Calculated properties

Zn3SSeTe (P3m1), -3% biaxial strain in the (11-20) plane
functional: DFT-PBE
calculated Eg (direct): 0.391 eV

AuAlTi2O6 (Pmm2), at 15 GPa
functional: DFT-PBE
calculated Eg (direct): 0.784 eV

Mn2BiCl (P3m1), at 1.5 GPa
functional: DFT (r2SCAN)
calculated Eg (direct): 0.317 eV

WMo3Se2Te6 (Pm)
functional: HSE06@PBE
calculated Eg (direct): 1.279 eV

W3MoS2Se6 (P3m1)
functional: HSE06@PBE
calculated Eg (direct): 1.306 eV

ScGaAl2Se6 (R3)
functional: WC
calculated Eg (direct): 0.905 eV

MgZn2O3 (P3m1), P3m1 order with 17% unlike pairs
functional: DFT-PBEsol
calculated Eg (direct): 1.136 eV
experiment: MgZn2O3 (alloy, P63mc): band gap = 3.99 eV (film, optical transmission)

BaSr2TiCrO8 (R3m)
functional: DFT-PBE
calculated Eg (direct): 1.448 eV

YScAlN3 (Imm2), on the lattice of YScGaN3
functional: PBEsol0
calculated Eg (direct): 3.060 eV

Bi2Se2Te, ultrathin sheet, +1.6% biaxial strain in its plane
functional: DFT-PBEsol
calculated Eg (direct): 1.283 eV

Sr2SnTiO6 (P4/mmm)
functional: mBJ
calculated Eg (direct): 3.390 eV

barium chloride (Pnma)
functional: DFT (LDA)
calculated Eg (direct): 4.751 eV

bismuth oxyselenide (I4/mmm)
functional: GLLB-SC
calculated Eg (direct): 2.472 eV

MgZnO2 (Pmc21)
functional: r²SCAN+D3(BJ)
calculated Eg (direct): 2.697 eV
experiment: MgZnO2 (alloy, P63mc): band gap = 4.5 eV (film)

AlBN2 (Pmm2), at 2 GPa
functional: r²SCAN+D3(BJ)
calculated Eg (direct): 2.995 eV

tetragonal thallium monosulfide (I4/mcm)
functional: SCAN
calculated Eg (direct): 0.927 eV
experiment: TlS (α-NaFeO2 type, R-3m): optical gap = 1.0 eV (normal conditions, approximate, optical absorption)

antifluorite magnesium germanide
functional: vdW-DF-cx
calculated Eg (direct): 1.085 eV
experiment: smallest direct gap = 1.64 eV

zinc metasilicate (R32), -3% uniaxial strain along [0001]
functional: HSE06@PBE
calculated Eg (direct): 5.877 eV

Li2SbNbO6 (R-3), +1.5% uniaxial strain along [0001]
functional: GW (G₀W₀@PBE)
calculated Eg (direct): 4.925 eV

Zn2InGaAl2O8 (Pm), on the lattice of Cd2InGaAl2O8
functional: PBE0@PBE
calculated Eg (direct): 3.851 eV

BaSrHfTiO6 (Pmmm), +2% biaxial strain in the (100) plane
functional: DFT (r2SCAN)
calculated Eg (direct): 2.854 eV

Zn8S2Se3Te3 (Pm), -3% biaxial strain in the (001) plane
functional: GLLB-SC
calculated Eg (direct): 0.833 eV

ScAlIn2O6 (R3)
functional: PBEsol0
calculated Eg (direct): 4.840 eV

Ge2SiN4 (P21/m), -0.8% biaxial strain in the (010) plane
functional: PBE0@PBE
calculated Eg (direct): 4.984 eV

lead chloride (P42/mnm)
functional: PW91
calculated Eg (direct): 3.223 eV
experiment: PbCl2 (orthorhombic, Pnma): band gap = 4.88 eV (298 K)

InTe (P63/mmc)
functional: HSEsol
calculated Eg (direct): 0.807 eV
experiment: InTe (P63/mmc): band gap = 1.8 eV (film, 2 layers, scanning tunnelling spectroscopy)

Ga3B2NP4 (R3m), +6.75% shear strain between [0001] and [11-20]
functional: rSCAN
remark: doubtful: the gap is so narrow that the bands may be crossed or inverted
calculated Eg (direct): 0.057 eV

GaAl2P3 (P3m1)
functional: HSE06@PBE
calculated Eg (direct): 2.469 eV

molybdenum diselenide, ultrathin sheet, +2.4% uniaxial strain in its plane, at right angles to a shortest lattice vector, other dimensions held
functional: PW91
calculated Eg (direct): 1.335 eV

zinc metastannate (R3m), +2.4% biaxial strain in the (0001) plane, other dimensions held
functional: hybrid DFT (HSE06)
calculated Eg (direct): 1.179 eV
experiment: unstrained ZnSnO3 (R-3): band gap = 3.7 eV (powder, optical absorption)

TiSi5N8 (I-4)
functional: DFT-PBEsol
calculated Eg (direct): 2.732 eV

SiO2 (Cmcm), +1% biaxial strain in the (100) plane
functional: HSE06@PBE
calculated Eg (direct): 7.234 eV
experiment: unstrained SiO2 (P42/mnm): optical gap = 8.75 eV (single crystal, 290 K, optical absorption threshold)